{"compound": "Rb4MoS4", "space_group": "P-43m", "method": "HSE03", "highest spin magnetic moment among all atomic sites [μB]": 1.530}
{"compound": "α-MoCl3", "space_group": "C2/m", "system": "-3.6% biaxial strain in the (001) plane", "method": "DFT (LDA)", "highest spin magnetic moment among all atomic sites [μB]": 1.369}
{"compound": "Hf2Ni21B6", "space_group": "Fm-3m", "method": "DFT-PBE", "highest spin magnetic moment among all atomic sites [μB]": 0.000}
{"compound": "Ba2FeNbO6", "space_group": "Amm2", "system": "opposite spins on successive (001) layers", "method": "DFT-PBE", "highest spin magnetic moment among all atomic sites [μB]": 3.577, "total energy with respect to the ferromagnetically initialised solution [meV per Fe atom]": -96.64}
{"compound": "MgV2Nb2O9", "space_group": "Cmc21", "method": "DFT-r2SCAN", "highest spin magnetic moment among all atomic sites [μB]": 1.810}
{"compound": "Ni4Pb2O9F2", "space_group": "C2/m", "method": "PBE+U", "highest spin magnetic moment among all atomic sites [μB]": 1.490}
{"compound": "Bi2TiFeO6", "space_group": "Amm2", "system": "-4.5% biaxial strain in the (001) plane", "method": "LAK", "highest spin magnetic moment among all atomic sites [μB]": 3.607}
{"compound": "CdMnTi2O6", "space_group": "R3", "system": "+1.5% biaxial strain in the (0001) plane", "method": "LDA+U", "highest spin magnetic moment among all atomic sites [μB]": 4.574}
{"compound": "MgCoO2", "space_group": "P3m1", "method": "revPBE", "remark": "not the ground state", "highest spin magnetic moment among all atomic sites [μB]": 2.368}
{"compound": "Fe3Co8Si5", "space_group": "Pm-3m", "method": "DFT-PBE", "highest spin magnetic moment among all atomic sites [μB]": 2.850}
{"compound": "Ni3SeO6", "space_group": "R3", "system": "-0.5% isotropic strain within the (10-10) plane", "method": "DFT-PBEsol", "remark": "not the ground state", "highest spin magnetic moment among all atomic sites [μB]": 1.541, "strain energy Es [meV atom⁻¹]": 0.487, "mean in-plane normal stress in the tension-positive convention [GPa]": -1.560}
{"compound": "K2Cr8O17", "space_group": "C2/m", "method": "PBE+U", "highest spin magnetic moment among all atomic sites [μB]": 2.560}
{"compound": "MgCo3Al8O16", "space_group": "P-4m2", "method": "DFT-r2SCAN", "highest spin magnetic moment among all atomic sites [μB]": 2.650}
{"compound": "Cr3BSb", "space_group": "Cmcm", "method": "DFT-PBE", "highest spin magnetic moment among all atomic sites [μB]": 1.680}
{"compound": "VMoO5", "space_group": "P4/n", "system": "-2.4% biaxial strain in the (001) plane", "method": "DFT-r2SCAN", "highest spin magnetic moment among all atomic sites [μB]": 0.936, "measured": "unstrained VMoO5 (P4/n): ordered moment = 0.41 μB (for V, 2 K, neutron powder diffraction)"}
{"compound": "Mg2GdPt9", "space_group": "P4/mbm", "method": "PBE+U", "highest spin magnetic moment among all atomic sites [μB]": 6.890}
{"compound": "CoV3O7", "space_group": "R-3", "method": "PBE+U", "highest spin magnetic moment among all atomic sites [μB]": 2.670}
{"compound": "TiNbO4", "space_group": "P21/c", "method": "revTPSS", "highest spin magnetic moment among all atomic sites [μB]": 0.440}
{"compound": "TiPtSe2Te2", "space_group": "P-3m1", "system": "at 3 GPa", "method": "DFT-HSE06", "highest spin magnetic moment among all atomic sites [μB]": 0.295}
{"compound": "LiCoGe2O6", "space_group": "C2/c", "method": "DFT-r2SCAN", "highest spin magnetic moment among all atomic sites [μB]": 3.070}
{"compound": "Sr3Co4Al4", "space_group": "I-43m", "method": "DFT-PBE", "highest spin magnetic moment among all atomic sites [μB]": 0.240}
{"compound": "cubic SrRuO3", "space_group": "Pm-3m", "system": "at 5 GPa", "method": "DFT-PBE", "highest spin magnetic moment among all atomic sites [μB]": 1.049, "measured": "SrRuO3 (perovskite, Pnma) at ambient pressure: ordered moment = 1.4 μB (for Ru, neutron diffraction)"}
{"compound": "FeGaO2I2", "system": "two-dimensional structure", "method": "DFT-PBEsol", "highest spin magnetic moment among all atomic sites [μB]": 3.583}
{"compound": "Ba2SbVO6", "space_group": "P4/mmm", "system": "spins alternating (100) planes", "method": "DFT-PBE", "highest spin magnetic moment among all atomic sites [μB]": 1.146, "relative energy vs. FM start [meV per V atom]": 64.99}
{"compound": "WTi2ReS8", "space_group": "P-6m2", "method": "DFT-r2SCAN", "highest spin magnetic moment among all atomic sites [μB]": 0.559}
{"compound": "MgMnTe2", "space_group": "P3m1", "method": "DFT-PBE", "remark": "not the ground state", "highest spin magnetic moment among all atomic sites [μB]": 4.351}
{"compound": "MnBi2Te4", "system": "two-dimensional structure", "method": "DFT-HSE06", "highest spin magnetic moment among all atomic sites [μB]": 4.470}
{"compound": "RbAgVO3", "space_group": "Cmcm", "method": "PBE+U", "highest spin magnetic moment among all atomic sites [μB]": 1.070}
{"compound": "WVF6Cl2", "space_group": "Fm-3m", "method": "DFT-PBE", "highest spin magnetic moment among all atomic sites [μB]": 2.498}
{"compound": "Zn2MnFe3O8", "space_group": "C2/m", "method": "DFT-r2SCAN", "highest spin magnetic moment among all atomic sites [μB]": 4.120}
{"compound": "AgMn3F10", "space_group": "Fddd", "method": "DFT-r2SCAN", "highest spin magnetic moment among all atomic sites [μB]": 3.850}
{"compound": "Mn5O8", "space_group": "C2/m", "system": "[010] axis strained uniaxially by -1.2%", "method": "DFT-PBEsol", "highest spin magnetic moment among all atomic sites [μB]": 3.904, "measured": "unstrained Mn5O8 (C2/m): ordered moment = 2.4 μB (for Mn, 9 K, neutron powder diffraction)"}